TaW3Ag (space group Cm); PET-OMAD-S (machine-learned potential); V/N 16.2 Å3/atom
Al12W (space group Im-3); DFT-PBEsol; V/N 16.5 Å3/atom
w-boron arsenide; GFN1-xTB (tight binding); V/N 13.1 Å3/atom; vs measured: BAs (F-43m): volume 13.63 Å³/atom (diffraction)
cesium germanium iodide (space group P4/mbm); revPBE+D3(BJ); V/N 41.8 Å3/atom; vs measured: CsGeI3 (R3m): volume 42.79 Å³/atom (293 K, diffraction)
TaTiGeSi3 (space group C2); PET-OMat-S (machine-learned potential); V/N 14.9 Å3/atom
cesium cadmium triiodide (space group Pm-3m); MACE-MPA-0 (machine-learned potential); V/N 44.3 Å3/atom
Nb6B3C (space group Amm2); DFT-PBEsol; V/N 12.2 Å3/atom
TiZrHfN3 (space group Imm2); DFT-PBEsol; V/N 10.9 Å3/atom
CaWO4 (space group I41/a); PET-OMAD-S (machine-learned potential); V/N 12.8 Å3/atom; vs measured: volume 13.04 Å³/atom (298 K, diffraction)
NiRuSi2 (space group P21); SevenNet-l3i5 (machine-learned potential); V/N 12.4 Å3/atom
SnRbCsBr6 (space group F-43m); PET-OMAD-S (machine-learned potential); V/N 34.2 Å3/atom
TaNbSb2 (space group Imm2); DFT-PBEsol; V/N 20.7 Å3/atom